Computed values

[r2SCAN] Pb3Hf2O10 (100) surface (P21/c) (remark: may be polar): E_surf = 0.97 J m⁻²
[r2SCAN] Zn3Co4N5 (I-4m2): formation energy per atom = 0.27 eV/atom
[r2SCAN] LaNiGe2 (Cmcm): theoretical density = 7.36 g/cm3, E_hull (compound itself excluded from the hull) = -47 meV per atom, cohesion energy = 4.89 eV/atom, density of states at the Fermi level = 0.45 per eV per atom
[r2SCAN] PdTi9O20 (I-4): cell volume per atom = 11.5 Å3/atom
[r2SCAN] KLa2InO5 (111) surface (I4/mcm): valence band maximum below the vacuum level = 3.98 eV
[r2SCAN] Na2S2O7 (C2/c): cell volume per atom = 12.1 Å3/atom; vs experimental value: Na2S2O7 (P-1): volume 12.47 Å³/atom (diffraction)
[r2SCAN] GdMoN3 (010) surface (C2/c): E_surf = 1.08 J m⁻²
[r2SCAN, of the electrons alone, at long wavelengths] Mg2Hf5O12 (P1): birefringence = 0.039, real part of the refractive index = 2.032
[r2SCAN] Li2Mg22N7F25 (P4/mmm): formation energy per atom = -2.86 eV/atom
[r2SCAN] Th5Si3 (P63/mcm): cell volume per atom = 27.1 Å3/atom
[LDA] ZrAl2Ge (I4/mmm), compare: mixture: V_0 (LDA) = 16.66 Å3/atom, LDA formation energy = -0.511 eV/atom
[band alignment in G0W0 (on r2SCAN's bands)] LiAsTeO6 (100) surface (P42nm): E_vac − E_VBM at the G0W0 level = 10.02 eV, depth of the G0W0 quasiparticle conduction band edge below the vacuum level = 6.66 eV
[r2SCAN] TiNbWPb (I4/mmm): net magnetization = 0.00 μ_B/atom
[r2SCAN] Ba4Ni2Ir3In (P2/m): formation energy per atom = -0.21 eV/atom
[r2SCAN] NiAs2O4 (P42/mbc): ⟨γ⟩_Wulff = 0.44 J m⁻², relative area of the most exposed facet family in the Wulff construction = 52 %, flatness of the equilibrium crystal shape = 1, elongation of the equilibrium crystal shape = 1.85, sphericity Ψ of the equilibrium particle shape = 0.86, E_form (5 nm NP) = -1.220 eV/atom
[r2SCAN] TiVMnFe (F-43m): formation energy per atom = -0.15 eV/atom
[HSE06] Sr9Bi2Te6 (P-31m): theoretical smallest direct gap = 1.34 eV, theoretical E_g (with SOC) = 0.64 eV
[r2SCAN] Ba13Au14As14 (P-3), neutral V_Ba, Ba-rich: formation enthalpy = 4.22 eV
[r2SCAN+rVV10] In3GaN4 (120) surface (Pmn21): E_surf = 1.81 J m⁻²
[HSE06] Rb2Zn3Se4 (Ibam): net magnetization = 0.00 μ_B/atom
[r2SCAN] AgIn5Hf2(BO3)8 (P-1): shear modulus = 70 GPa, Young's modulus (Y) = 183 GPa
[r2SCAN+rVV10] Ag4SbTe (R3m): formation energy per atom = 0.05 eV/atom
[r2SCAN] LT-ZrMo2O8: formation energy per atom = -2.53 eV/atom
[r2SCAN] Ta3Zn (001) surface (P4/nmm) (remark: on (001), O next to Zn, H to Ta and Zn): r²SCAN barrier height E_b for dissociative chemisorption of gaseous H2O = 0.22 eV, r2SCAN activation energy for dissociation of adsorbed H2O = 0.74 eV, r2SCAN saddle-point energy for H2O dissociation = 0.22 eV
[r2SCAN] Cu2GaAlSe2S2 (C2): theoretical smallest direct gap = 1.34 eV
[r2SCAN] WMo2Ni3Pd3 (111) surface (Pmmn), no spin: E_surf = 2.24 J m⁻²
[r2SCAN] ZrTc (110) surface (Pm-3m): E_vac − E_F = 4.26 eV
[r2SCAN+rVV10] Ga2Se2S (R3m): net magnetization = 0.00 μ_B/atom
[r2SCAN] Cu2ZnSiTe4 (I-4): formation energy per atom = -0.23 eV/atom
[r2SCAN] FeCo2Zn (Fm-3m): bulk elastic modulus = 180 GPa
[r2SCAN] PtGa3 (Cmcm): cell volume per atom = 17.5 Å3/atom
[r2SCAN] SbAsO4 (P21/m): cell volume per atom = 15.3 Å3/atom; vs experimental value: volume 14.65 Å³/atom (diffraction)